Simulation summary

DFT (PBEsol) run on Au3RbPI (P3m1), +1.5% [11-20]/[0001] shear strain (remark: doubtful) finished: shortest distance from I to its first shell of neighbours = 2.801 Å, longest distance from I to its first shell of neighbours = 2.824 Å
SevenNet-l3i5 (machine-learned potential) run on Y2AsPS8 (I-4m2) finished: bulk modulus = 35 GPa
DFT (PBE) run on Al2Hf4CN (P-3m1), biaxial ε_∥ = -1.6%, (0001) plane finished: volume = 16.0 Å³ per atom
DFT-LDA run on IrRu3 (Pmm2) (remark: doubtful) finished: mean Fermi velocity = 5.576 10⁵ m/s
MACE-MPA-0 (machine-learned potential) run on Ni2MnP (Fm-3m) (remark: doubtful: the cell is unstable against strain in DFT) finished: elastic constant C11 = 116.9 GPa, elastic constant C12 = 159.1 GPa, elastic constant C44 = -54.07 GPa
PET-MAD-S 1.6+D3(BJ) (machine-learned potential) run on InBNP (P3m1) finished: elastic constant C44 = 24.09 GPa, Poisson's ratio (Hill average) = 0.320, longitudinal speed of sound in a polycrystal = 6.454 km/s, transverse speed of sound in a polycrystal = 3.322 km/s, elastic Debye temperature = 463.0 K
DFT (PBEsol) run on CrMoNb3N5 (P3m1), under 6 GPa pressure finished: lattice constant a = 2.865 Å, lattice constant c = 13.82 Å, density = 8.393 g/cm³, mean distance to the nearest neighbour = 2.142 Å, shortest distance from Cr to its first shell of neighbours = 2.073 Å, longest distance from Cr to its first shell of neighbours = 2.075 Å
r2SCAN meta-GGA run on BaSi6N8 (Imm2), +0.5% biaxial strain in the (100) plane finished: longest distance from Si to its first shell of neighbours = 1.766 Å, strain normal to the (100) plane = -0.300 %
r2SCAN meta-GGA run on Mo3TiCN3 (P3m1), +3.38% [1-100]/[0001] shear strain finished: density of states within about 0.2 eV of the Fermi level = 0.310 states/eV per atom, energy relative to the unstrained cell = 8.406 meV/atom, shear stress = 7.895 GPa
MACE-MPA-0 (machine-learned potential) run on VHf (P-6m2) finished: volume = 18.0 Å³ per atom
mBJ run on AlGa3AsSb3 (R3m), biaxial ε_∥ = +1.5%, (0001) plane finished: computed smallest direct gap = 0.759 eV
DFT (PBEsol) run on ordered Sn0.5Ge0.5Te (Cm) finished: lowest optical phonon at the zone centre (negative if imaginary) = 36.00 cm⁻¹
HSE03 run on ordered Cd0.5Hg0.5S (P3m1), uniaxially strained by +1% along [11-20] finished: computed smallest direct gap = 0.901 eV
DFT (PBE) run on YScN2 (I4_1/amd) finished: formation energy = -1.83 eV per atom
r2SCAN meta-GGA run on Ni2CoB3 (C2/m) finished: density of states within about 0.4 eV of the Fermi level = 0.341 states/eV per atom, energy relative to the Amm2 order = -2.426 meV/atom
DFT (PBE) run on L12 Co3Nb, biaxial ε_∥ = -1%, (001) plane finished: density = 9.465 g/cm³, mean distance to the nearest neighbour = 2.541 Å, shortest distance from Co to its first shell of neighbours = 2.541 Å, longest distance from Co to its first shell of neighbours = 2.566 Å, strain normal to the (001) plane = 0.961 %
DFT (PBEsol) run on CuPt-ordered Ga2PAs (R3m), +2% biaxial strain in the (0001) plane finished: computed band gap = 0.66 eV; vs experiment: unstrained Ga2PAs (alloy, F-43m): band gap 2.0 eV (300 K)
HSE06@PBE run on LiBr (lithium bromide), 2D sheet finished: computed band gap = 6.46 eV
DFT (PBEsol) run on B2 FeCo (Pm-3m) finished: volume = 11.1 Å³ per atom; vs experiment: volume 11.66 Å³/atom (diffraction)
DFT (PBE) run on HfMoO5 (C2) (remark: doubtful) finished: hole mass (harmonic mean over directions) = 2.916 m_e
PBE+D3(BJ) run on Janus PtSSe, P3m1 ordering, 100% unlike pairs finished: volume = 18.4 Å³ per atom
DFT (PBEsol) run on α-lithium nitride, (10-10) in-plane biaxial strain of +3%, no out-of-plane cell relaxation finished: computed smallest direct gap = 1.054 eV
DFT (PBEsol) run on pyrochlore cadmium pyroantimonate, uniaxially strained by +2% along [001] finished: density = 6.942 g/cm³, mean distance to the nearest neighbour = 2.055 Å, shortest distance from Cd to its first shell of neighbours = 2.242 Å, longest distance from Cd to its first shell of neighbours = 2.242 Å, mean transverse strain = -0.566 %
DFT-LDA run on Sn3S2Se4, sheet (remark: doubtful) finished: electron affinity = 5.38 eV
rev-vdW-DF2 run on β-stannous fluoride (P2_12_12_1) (remark: doubtful) finished: lattice constant a = 4.736 Å; vs experiment: a = 4.989, b = 5.139, c = 8.478 Å (powder, diffraction, on the paper's own axes)
MACE-MPA-0 (machine-learned potential) run on LaYAl2O6 (R32), +0.8% biaxial strain in the (0001) plane finished: energy relative to the unstrained cell = 1.904 meV/atom, mean in-plane stress, positive in tension = 3.489 GPa
r2SCAN meta-GGA run on Re3B (Cmcm), biaxial ε_∥ = -1.5%, (001) plane finished: lattice constant a = 2.857 Å, lattice constant b = 9.211 Å, lattice constant c = 7.403 Å, density = 19.41 g/cm³, mean distance to the nearest neighbour = 2.208 Å, shortest distance from Re to its first shell of neighbours = 2.196 Å; vs experiment: Re3B (Cmcm): a = 2.89, b = 9.313, c = 7.258 Å (diffraction, on the paper's own axes); unstrained Re3B (orthorhombic, Cmcm): density 19.36 g/cm³ (theoretical density from lattice)
PBE+U run on Gd2Mo4Si5 (Ibam) finished: volume = 16.6 Å³ per atom
SevenNet-0+D3(BJ) (machine-learned potential) run on BiSbS2I2 (Pmn2_1) (remark: without LO-TO splitting) finished: highest zone-center phonon = 280 cm⁻¹
DFT (PBE) run on MoCo2Al (P4/mmm) finished: formation energy = -0.30 eV per atom
HSE03 run on NaMnO2 (sodium manganese dioxide) (P-1), uniaxially strained by -0.5% along [001] finished: magnetic moment = 0.00 μB per atom
HSE06@PBE run on β-germanium nitride, biaxial ε_∥ = -1.2%, (0001) plane finished: computed smallest direct gap = 3.671 eV